Simulation summary

According to DFT (PBEsol), a two-dimensional crystal of Bi3SbTe6 (isotropic in-plane strain of -1.5%) has a hole effective mass (harmonic mean over directions) of 0.334 m0, an energy relative to the unstrained structure of 3.636 meV/atom and a mean normal membrane stress (tension positive) of -1.152 N/m. According to DFT (PBEsol), ordered Fe2As0.5P0.5 (P4mm) ((001) biaxial strain, ε_∥ = +2.4%, ε_⊥ = 0) has a magnetic moment of 0.0 Bohr magnetons per atom. At the DFT (PBEsol) level, TiTaN2 (P-6) ((0001) biaxial strain, ε_∥ = +1.5%, ε_⊥ = 0) shows a D(E) averaged from about 0.4 eV below to about 0.4 eV above E_F of 0.368 states/eV per atom, an energy relative to the unstrained structure of 9.716 meV/atom and a mean in-plane stress (negative in compression) of 9.522 GPa. At the DFT (PBEsol) level, alpha-Si3N4 (P31c) shows an atomic volume of 11 Å³ per atom. When it is measured, the volume is 10.49 Å³/atom (diffraction). According to PET-OMat-S (machine-learned potential), W2Nb2CN (P4mm) (remark: without LO-TO splitting) has a highest Γ-point phonon frequency of 634 cm^-1. According to rigid-ion Morse (force field), Cr2MgO4 (Fd-3m) (under uniaxial strain of -2.4% in the [111] direction, other dimensions fixed) (remark: not the ground state) has an energy relative to the unstrained structure of 5.898 meV/atom and a tension-positive uniaxial stress of -7.525 GPa. At the PBE+D3 level, BiAsO4 (I-4) (remark: doubtful: it includes the strain energy of another functional's geometry) shows a formation energy from the elements of -1.1 eV atom⁻¹. As measured, BiAsO4 (phase not stated) has a formation enthalpy of -795.21 kJ/mol, or -1.3736 eV/atom (298.15 K). According to HSEsol, wurtzite AlSb (starting prototype: wurtzite) has a calculated E_gap of 1.6 eV. In the lab, AlSb (F-43m) shows a band gap of 1.62 eV (300 K). At the hybrid DFT (HSE06) level, a sheet of TiSeTe (on the lattice of MoSeTe) (remark: doubtful: this k-mesh is coarse for a metal) shows an E_vac − E_F of 4.8 eV. At the PET-OMat-S (machine-learned potential) level, VW2Si6 (C2/m) shows a VRH shear modulus G of 149.6 GPa and a modulus of elasticity (Hill average) of 358.6 GPa. At the rigid-ion Morse (force field) level, GeSiO4 (C2) (-0.8% biaxial strain in the (001) plane) shows a mean in-plane stress (negative in compression) of -0.911 GPa. At the hybrid DFT (HSE06) level, Hg2MgCdSTe3 (Pmm2) shows a calculated E_gap of 0.7 eV. At the PBE+U level, CoLuGe2O7 (Cmme) shows a formation energy from the elements of -2.4 eV atom⁻¹. According to DFT (PBE), ordered Sn0.75Ge0.25O2 (C2/m) (uniaxially strained by -0.8% along [010]) has a calculated E_gap of 0.8 eV. According to HSE06@PBE, ordered Mg0.5Zn0.5Se (P3m1) (under uniaxial strain of +2.25% in the [0001] direction, other dimensions fixed) has a calculated min. direct gap of 2.540 eV. At the BLYP level, rocksalt ScS (Fm-3m) (+1.5% (110) biaxial strain) shows a D(E) averaged from about 0.2 eV below to about 0.2 eV above E_F of 0.620 states/eV per atom, an avg. Fermi velocity v_F of 6.278 10⁵ m/s, an energy relative to the unstrained structure of 4.231 meV/atom and a mean in-plane stress (negative in compression) of 2.303 GPa. According to r2SCAN+rVV10, ReWSe3Te (P3m1) has a calculated E_gap of 0.0 eV. At the DFT (r2SCAN) level, cristobalite-type BPO4 (uniaxially strained by -0.5% along [110]) (remark: doubtful) shows a hole effective mass (harmonic mean over directions) of 3.644 m0. According to DFT (PBE), FeLuB4 (Pbam) has a maximum local spin moment of 0.000 Bohr magnetons. According to DFT (PBEsol), Ag5In3O4 (Cm) (external pressure of 5 GPa) has a first-shell Ag bond distance (max.) of 2.124 angstrom and a relative volume change of -7.691 %. At the DFT (PBEsol) level, Sn2LaRbO6 (P4/mmm) (-0.75% (100) biaxial strain) (remark: doubtful) shows a hole effective mass (harmonic mean over directions) of 1.911 m0. At the MACE-MPA-0 (machine-learned potential) level, Sn2Ni3Mn3 (Pm) (uniaxially strained by +2.4% along [100]) shows an energy relative to the unstrained structure of 2.905 meV/atom and a tension-positive uniaxial stress of 2.524 GPa. According to revTPSS, Sn2CSi5 (Cmm2) (at 2 GPa) has a calculated E_gap of 0.0 eV. According to DFT (r2SCAN), OsMgO3 (R-3) has a magnetic moment of 0.2 Bohr magnetons per atom. According to DFT (PBEsol), Fe3MoSr4O12 (P4/mmm) (uniaxially strained by +1.5% along [100]) has a D(E) averaged from about 0.4 eV below to about 0.4 eV above E_F of 0.297 states/eV per atom, a spin polarization ratio near the Fermi energy of -35.86 %, a maximum local spin moment of 3.185 Bohr magnetons and a tension-positive uniaxial stress of 3.264 GPa. According to DFT (PBEsol), TlZnGd (P6_3/mmc) (remark: doubtful) has a D(E) averaged from about 0.2 eV below to about 0.2 eV above E_F of 0.554 states/eV per atom and a spin polarization ratio near the Fermi energy of -30.86 %. At the DFT (LDA) level, a sheet of Pt2SeTe (remark: doubtful) shows an E_vac − E_F of 4.6 eV. According to PBE+U, MnGaRbO4 (Imm2) has a magnetic moment of 0.4 Bohr magnetons per atom. At the DFT (LDA) level, CsRbSnF6 (P3m1) (-1% biaxial strain in the (10-10) plane) shows an energy relative to the unstrained structure of 0.692 meV/atom and a mean in-plane stress (negative in compression) of -0.704 GPa. At the r2SCAN+D4 level, MgSr (Pm-3m) shows a D(E) averaged from about 0.2 eV below to about 0.2 eV above E_F of 0.872 states/eV per atom and an avg. Fermi velocity v_F of 5.213 10⁵ m/s. At the rev-vdW-DF2 level, tetragonal BiOBr (P4/nmm) shows a lowest Γ-point phonon frequency excluding acoustic modes (imaginary reported as negative) of 64.26 cm^-1. According to DFT (PBE), NaCl-type SnSb has a bulk elastic modulus of 49 GPa.